Computed values

FeNiB2 (space group #31) | GGA-PBEsol | d_max from Ni to its first coordination shell 2.172 angstrom
HfVCo7 (space group #67) | GGA-PBE | lattice parameter a 4.465 angstrom | b 8.303 angstrom | c 11.75 angstrom
GeSb2Se4 (space group #119), under 0.5 GPa | r²SCAN | lattice parameter a 5.679 angstrom | c 11.22 angstrom | mass per unit volume 5.802 g/cm³ | mean distance to the closest neighbouring atom 2.810 angstrom | shortest Se–neighbor distance in the first coordination shell 2.774 angstrom | d_max from Se to its first coordination shell 2.840 angstrom
NbRe3S4Te4 (space group R3m) | r2SCAN+SOC (remark: doubtful: it includes the strain energy of another functional's geometry) | enthalpy of formation -0.6 eV per atom
tetragonal strontium bismuth tantalate, under 4 GPa | r²SCAN | calculated bandgap 2.7 eV; vs measured: SrBi2Ta2O9 (Cmc21) at ambient pressure: band gap = 3.94 eV (photoconductivity)
ThBiTe (space group P4/nmm) | r²SCAN | enthalpy of formation -1.1 eV per atom
HfGeTi2O8 (space group #89) | BLYP (remark: doubtful: it includes the strain energy of another functional's geometry) | enthalpy of formation -2.6 eV per atom
TaNbO5 (space group #26) | LAK | calculated lowest direct band-gap energy E_dir 3.222 eV
AsNbSe4, sheet | HSE (remark: doubtful) | work function Φ 5.3 eV
YInAl2N4 (space group #10) | SevenNet-l3i5 (machine-learned potential) | softest optical mode frequency at q = 0 (negative if unstable) 112.0 cm^-1
ordered CdSe0.8Te0.2 (space group #12) | GGA-PBEsol (remark: doubtful) | near-Fermi-level density of states (DOS, window half-width ≈ 0.2 eV) 0.187 states/eV per atom
ordered NbAs0.5P0.5 (space group #44), biaxially strained by +1% in the (001) plane | PET-MAD-S 1.6 (machine-learned potential) | average volume per atom 17 Å³/atom
BaSrInBiSe6 (space group #216) | SCAN | near-Fermi-level density of states (DOS, window half-width ≈ 0.2 eV) 0.674 states/eV per atom
tetragonal diiron arsenide (space group #129) | GGA-PBE | average volume per atom 13 Å³/atom; vs measured: volume = 13.10 Å³/atom (diffraction)
CaZnO2 (space group #187) | GGA-PBEsol | average volume per atom 14 Å³/atom
fluorite-type cobalt disilicide, biaxially strained by +1.2% in the (001) plane | GGA-PBE | average volume per atom 13 Å³/atom; vs measured: unstrained CoSi2 (Fm-3m): volume = 12.87 Å³/atom (diffraction)
RuNiSnSi (space group #31) | DFT-LDA | near-Fermi-level density of states (DOS, window half-width ≈ 0.2 eV) 0.448 states/eV per atom
L12 Pd3Fe, biaxially strained by +1.2% in the (001) plane | PET-OMat-S (machine-learned potential) | average volume per atom 15 Å³/atom
ordered Si2Ge0.5Sn0.5C (space group #6), biaxially strained by +3% in the (100) plane | GGA-PBE | calculated bandgap 0.0 eV
TiCoSi (space group #189), -2% axial strain in the [1-100] direction | MACE-MPA-0 (machine-learned potential) | average volume per atom 13 Å³/atom
Cs2Bi2Cr2O7 (space group #12) | PBE+U | maximum local spin moment 2.800 μ_B
ordered Hf0.75Zr0.25O2 (space group #1) | SCAN | calculated lowest direct band-gap energy E_dir 4.845 eV
PbO (space group P4/nmm) | rVV10 | mass per unit volume 8.915 g/cm³ | mean distance to the closest neighbouring atom 2.364 angstrom | lattice parameter a 4.081 angstrom | c 4.993 angstrom | mean distance d_avg of the 4 nearest atoms from the Pb site 2.364 angstrom; vs measured: density = 9.14 g/cm³ (litharge), a = 3.98, c = 5.02 Å (tetragonal)
Gd2Ni3Ge5 (space group #72) | PBE+U | average volume per atom 17 Å³/atom
ordered Hg0.5Zn0.5S (space group #156) | GGA-PBEsol | lattice parameter a 3.948 angstrom | c 6.579 angstrom | mass per unit volume 6.172 g/cm³ | mean distance to the closest neighbouring atom 2.378 angstrom | shortest Hg–neighbor distance in the first coordination shell 2.507 angstrom | d_max from Hg to its first coordination shell 2.518 angstrom
NbWS2Se2, sheet, +1.6% biaxial strain in its plane | GGA-PBE | near-Fermi-level density of states (DOS, window half-width ≈ 0.2 eV) 0.486 states/eV per atom | total energy per atom referenced to zero strain 6.788 meV atom⁻¹ | mean in-plane 2D stress (positive = tensile) 2.152 N/m
CdCoF4 (space group Cmmm), +3% shear strain between [001] and [100] | SevenNet-0 (machine-learned potential) | total energy per atom referenced to zero strain 1.145 meV atom⁻¹ | shearing stress 0.846 GPa
Ni2Bi3 (space group P-3m1) | GGA-PBE | near-Fermi-level density of states (DOS, window half-width ≈ 0.2 eV) 0.651 states/eV per atom
beta-FeB (space group Pnma), -1.6% biaxial strain in the (001) plane | r²SCAN | near-Fermi-level density of states (DOS, window half-width ≈ 0.2 eV) 0.589 states/eV per atom | electron spin polarization in an energy window around E_F -30.60 % | maximum local spin moment 1.906 μ_B; vs measured: unstrained FeB (Pnma): ordered moment = 1.1 μB (for Fe, 4 K, magnetisation)
antiperovskite Ti3InC (space group Pm-3m) | RPBE | near-Fermi-level density of states (DOS, window half-width ≈ 0.2 eV) 0.663 states/eV per atom
ordered Ga0.75Al0.25N (space group #156), -0.8% axial strain in the [0001] direction | WC | calculated bandgap 2.4 eV; vs measured: Ga0.75Al0.25N (alloy): optical gap = 4.2 eV (film, nanostructure, 10 K, approximate absorption edge, waveguide layer in GaN quantum dot heterostructure, photoluminescence excitation)
zinc-blende mercury selenide (space group #216), biaxially strained by -1.2% in the (111) plane | Stillinger-Weber (force field) | average volume per atom 28 Å³/atom; vs measured: unstrained HgSe (F-43m): volume = 28.15 Å³/atom (diffraction)